Q: What does HSE06+D3(BJ) give for aluminum bismuth selenide (AlBiSe) (space group P2_1/m) (-2.4% axial strain in the [010] direction)?
A: The volume per atom is 27.2 Å³ per atom.

Measurements on unstrained GaN (F-43m) find a highest zone-centre phonon of 552 cm⁻¹.
Q: What does DFT (r2SCAN) give for zinc-blende GaN (space group F-43m) (under biaxial strain of +1.2% in the (110) plane) (remark: without LO-TO splitting)?
A: The ω_max(Γ) is 537 cm-1.

Q: What does DFT (PBEsol) give for GaBr2I (space group P6_3/mmc)?
A: The single-crystal elastic constant C44 is -3.64 GPa.

Q: What does mTASK give for Al2MgO4 spinel (-1% axial strain in the [110] direction)?
A: The calculated band-gap energy is 8.31 eV.

Task: estimate the HSE12s result for the Pd-In compound PdIn2 (space group I4/mcm).
Answer: volume per atom 20.6 Å³ per atom

Q: What does DFT (r2SCAN) give for SnPS3 (space group R-3) (-1% uniaxial strain along [11-20])?
A: The calculated band-gap energy is 1.67 eV.

Task: estimate the DFT (PBEsol) result for CaSrNI (space group R-3m).
Answer: lowest zone-center optical phonon frequency (negative if imaginary) 49.01 cm-1, direction-averaged optical dielectric constant 5.788, zero-frequency electronic refractive index (directional average) 2.406 and refractive index difference ne − no -0.006

Task: estimate the DFT (PBEsol) result for scandium bismuth sulfide (Sc2BiS4) (space group C2/m).
Answer: volume per atom 23.4 Å³ per atom